DFT results

Calculations on vanadium diselenide (VSe₂) (space group P3̄m1, No. 164) with rev-vdW-DF2 (remark: not the ground state) yield a magnetic moment of 0.09 μB per atom.
With WC, we obtain for the (0001) surface of dhcp Co (space group P63/mmc) (13.9 Å film) a magnetic moment of 1.60 μB per atom.
Calculations on the FeTiB₂(100) surface (space group Pmn2₁, No. 31) (6.0 Å film) with PBE (remark: not the ground state) yield a magnetic moment of 0.18 μB per atom.
With LDA, we obtain for MoRu (space group Pm-3m) a magnetic moment of 0.00 μB per atom.
Calculations on monoclinic chromium(III) chloride with SCAN yield a magnetic moment of 0.75 μB per atom. As measured, CrCl3 (rhombohedral low-temperature phase, R-3) has a saturation moment per atom of 0.75 μB (in a saturating field, 2 K, magnetization).
Calculations on the (110) surface of L10 NiFe (space group P4/mmm) (10.7 Å film) with PBEsol yield a magnetic moment of 1.71 μB per atom.
With PBE, we obtain for the FeRu(110) surface (space group Pm3̄m, No. 221) (4.2 Å film) a magnetic moment of 1.37 μB per atom.
Calculations on the (100) surface of perovskite YTiO3 (space group Pnma) (11.4 Å film) with PBEsol yield a magnetic moment of 0.20 μB per atom.
Calculations on the SnGaCo₂(110) surface (space group P4/mmm, No. 123) (6.4 Å film) with PBE yield a magnetic moment of 0.22 μB per atom.
With PBEsol, we obtain for Ni₂Fe (space group P2/m, No. 10) a magnetic moment of 1.31 μB per atom. In the lab, Ni2Fe (alloy, Fm-3m) shows a saturation moment per atom of 1.444 μB (2 K, SQUID).
Calculations on the (110) surface of Fe2CoNi (space group P4/mmm) (8.1 Å film) with PBE yield a magnetic moment of 2.05 μB per atom.
With TPSS, we obtain for NiCo₃YB (space group P6/mmm, No. 191) (remark: doubtful) a magnetic moment of 0.35 μB per atom. In experiments on it, the saturation moment per atom is 0.283 μB.
With r2SCAN, we obtain for the (010) surface of VGeSn (space group Fdd2) (4.5 Å film) a magnetic moment of 0.13 μB per atom.
With LDA, we obtain for TiMo3C2N2 (space group P3m1) a magnetic moment of 0.00 μB per atom.
With PBE+D3(BJ), we obtain for a free-standing 2D crystal of VHfS₄ (space group P2/m, No. 10) (2 layers) a magnetic moment of 0.17 μB per atom.
With PBE, we obtain for the VMnO₄(100) surface (space group Pmn2₁, No. 31) (4.3 Å film) a magnetic moment of 0.67 μB per atom.
Calculations on half-Heusler PtMnSb with BLYP yield a magnetic moment of 1.34 μB per atom. In the lab, it shows a saturation moment per atom of 1.33 μB (C1_b half-Heusler).
Calculations on the VTiO₄(010) surface (space group Cmmm, No. 65) (9.9 Å film) with r2SCAN yield a magnetic moment of 0.17 μB per atom.
Calculations on a free-standing 2D crystal of V₂F₃Br₃ with r²SCAN+rVV10 yield a magnetic moment of 0.50 μB per atom.
With PBEsol, we obtain for the (111) surface of L12 AlFe3 (space group Pm-3m) (10.4 Å film) a magnetic moment of 1.64 μB per atom.
With LDA, we obtain for a (10-10) film of MnSb (about 10 Å thick, with P for the outermost Sb) a magnetic moment of 1.47 μB per atom.
With LDA, we obtain for the NiCr₃Sb₄(101̄0) surface (space group P3̄m1, No. 164) (10.3 Å film) a magnetic moment of 1.10 μB per atom.
Calculations on a (110)-oriented surface of triiron silicide (Fe₃Si) (space group Fm3̄m, No. 225) (7.8 Å film) with PBE yield a magnetic moment of 1.44 μB per atom.
With WC, we obtain for PdCo (space group R3̄m, No. 166) a magnetic moment of 1.07 μB per atom. As measured, PdCo (phase not stated) has a saturation moment per atom of 1.16 μB.